Computed values

Within HSE06@PBE, cubic BiAlO3 (starting from the R-3m structure) is found to have a calculated minimum direct band gap of 3.042 eV. Within MACE-MPA-0 (machine-learned potential), Ir3Ga (Pm-3m) (remark: without LO-TO splitting) is found to have a highest optical phonon frequency at Γ of 168 1/cm. MnSnS3 (R3) was studied in MACE-MPA-0 (machine-learned potential), where its modulus of rigidity (Hill average) equals 21.70 GPa, its Hill-averaged Young's modulus equals 56.31 GPa, its elastic constant C11 equals 99.00 GPa, its elastic constant C12 equals 42.20 GPa, its elastic constant C13 equals 22.74 GPa and its elastic constant C33 equals 61.67 GPa. MnFe2Pd2Ni7 (Pmm2) ([010] axis strained uniaxially by -0.8%) was studied in SevenNet-l3i5 (machine-learned potential), where its elastic strain energy equals 0.297 meV atom⁻¹ and its uniaxial stress (tension positive) equals -0.993 GPa. indium antimonide (cell parameters taken from GaSb) was studied in PBEsol+D3(BJ), where its bulk modulus B_0 equals 108 GPa. In the lab, unstrained InSb (zincblende, F-43m) shows a bulk modulus of 48.3 GPa. BaCuPbO4 (I4mm) was studied in PBEsol, where its density of states N(E) averaged over approximately E_F ± 0.2 eV equals 0.382 states/eV per atom. Within PBE, CaY6Au (P-6m2) is found to have a density ρ of 5.292 g/cm^3, an average nearest-neighbor distance of 3.430 Å, a lattice parameter a of 7.087 Å, a length of lattice vector c of 5.559 Å and a mean distance between the gold site and the 12 closest atoms of 3.481 Å. Zr2SSeTe2 (P3m1) (-1% uniaxial strain along [1-100]) was studied in optB88-vdW (remark: doubtful), where its density of states N(E) averaged over approximately E_F ± 0.2 eV equals 0.196 states/eV per atom. CdZnS2 (P-4m2) (under biaxial strain of -3% in the (001) plane) was studied in PET-MAD-S 1.6 (machine-learned potential), where its elastic strain energy equals 8.332 meV atom⁻¹ and its mean in-plane stress (negative in compression) equals -2.079 GPa. Cu2InGaS4 (I-4) was studied in HSEsol, where its calculated minimum direct band gap equals 1.634 eV. Within WC, LaScO3 (P2/m) is found to have a harmonic average of the effective mass of holes over crystal directions of 1.572 m0. Sb2SSe2 (P3m1) (at p = 3 GPa) was studied in LDA, where its calculated band gap equals 0.22 eV. In the lab, Sb2SSe2 (alloy, Pnma) shows a band gap of 1.25 eV (nanostructure, optical absorption). Sn2GePb5 (P3m1) was studied in r²SCAN, where its calculated band gap equals 0.00 eV. δ-Ni5Ga3 was studied in PET-OMAD-S (machine-learned potential), where its volume per atom equals 11.4 Å³ per atom. In the lab, it shows a volume of 11.92 Å³/atom (diffraction). cesium sulfide (Pnma) was studied in vdW-DF-C09, where its electron effective mass m* equals 0.29 m0. Within PBE+D3(BJ), Sn2ZrSe3Te3 (P3m1) is found to have a density ρ of 6.380 g/cm^3, an average nearest-neighbor distance of 2.794 Å, a lattice parameter a of 3.895 Å, a length of lattice vector c of 18.79 Å and a mean distance between the zirconium site and the 6 closest atoms of 2.801 Å.